{"formula": "InAl4N5", "sg": "R-3m", "case": "at 8 GPa", "xc": "PBEsol", "calculated lowest direct bandgap [eV]": 3.467, "experiment": "Al0.8In0.2N (alloy, P63mc): band gap = 4.44 eV (film, in the basal plane, 300 K, spectroscopic ellipsometry)"}
{"formula": "tetragonal Rh6CuNiAl4", "sg": "#139", "case": "(100) biaxial strain, ε = -0.75%", "xc": "HSE06", "calculated band gap Eg [eV]": 0.0}
{"formula": "rhombohedral GaCoF6", "sg": "#148", "xc": "HSE06", "net spin moment [μB/atom]": 0.5}
{"formula": "tetragonal Ba2As", "sg": "#139", "case": "under biaxial strain of +3% in the (100) plane, other dimensions fixed", "xc": "r²SCAN", "remark": "without LO-TO splitting", "highest-frequency Γ mode without LO–TO splitting [cm⁻¹]": 123}
{"formula": "hexagonal zinc telluride", "sg": "#181", "xc": "DD-RSH-CAM", "calculated lowest direct bandgap [eV]": 1.322, "experiment": "ZnTe (zincblende, F-43m): band gap = 2.3 eV"}
{"formula": "orthorhombic SrScPt2Zn", "sg": "#22", "xc": "AM05", "volume per atom [Å³/atom]": 21}
{"formula": "monoclinic Sr2As2O2S3", "sg": "#12", "xc": "r²SCAN", "remark": "doubtful", "CBM effective mass [m0]": 0.40}
{"formula": "trigonal In4Bi", "sg": "#164", "case": "[1-100] axis strained uniaxially by +1.6%", "xc": "MACE-MPA-0 (machine-learned potential)", "remark": "without LO-TO splitting", "highest-frequency Γ mode without LO–TO splitting [cm⁻¹]": 90}
{"formula": "PbGe2Te3", "sg": "Cm", "case": "+2% biaxial strain in the (001) plane, other dimensions held", "xc": "r²SCAN", "elastic strain energy [meV per atom]": 4.955, "mean in-plane stress σ∥ (positive = tensile) [GPa]": 1.230}
{"formula": "RbInI2", "sg": "C2/c", "xc": "r²SCAN", "density [g/cc]": 3.997, "average nearest-neighbor distance [angstrom]": 3.383, "unit-cell edge length a [angstrom]": 10.41, "lattice parameter b [angstrom]": 10.10, "lattice constant c [angstrom]": 8.740, "lattice parameter β (conventional cell) [degrees]": 124.8}
{"formula": "tetragonal ScTiIrGa", "sg": "#99", "xc": "vdW-DF", "electronic density of states near the Fermi level (within about 0.2 eV) [states/eV per atom]": 0.999, "⟨vF⟩ [10⁵ m/s]": 2.074}
{"formula": "tetragonal TaRu3Ga2", "sg": "#123", "xc": "HISS", "elastic tensor component C44 [GPa]": 113.2, "VRH Poisson's ratio": 0.278, "polycrystalline P-wave velocity [km s⁻¹]": 5.964, "speed of sound (shear waves, polycrystal) [km s⁻¹]": 3.309, "Debye temperature from elastic constants [K]": 454.8}
{"formula": "ScInSb2Te6", "sg": "R3m", "xc": "LAK", "remark": "doubtful: it includes the strain energy of another functional's geometry", "formation energy from the elements [eV/atom]": -0.4}
{"formula": "monoclinic Ag2SiSe3", "sg": "#14", "case": "[010] axis strained uniaxially by -3.6%", "xc": "HSE06", "longest Si bond length in the first coordination shell [angstrom]": 2.325, "mean transverse strain ε_trans [%]": 1.414}
{"formula": "hexagonal GdCuO2", "sg": "#194", "case": "under an applied pressure of 1.5 GPa", "xc": "EV93", "max. atomic spin moment ms [μB]": 6.734}
{"formula": "Ba2SrSO6", "sg": "Fm-3m", "case": "at 4.5 GPa", "xc": "PBEsol", "lowest zone-center optical phonon frequency (negative if imaginary) [cm⁻¹]": 120.7, "relative permittivity εr (electronic contribution, averaged over directions)": 4.217, "orientationally averaged refractive index in the long-wavelength limit": 2.054, "birefringence Δn (ne − no)": 0.000}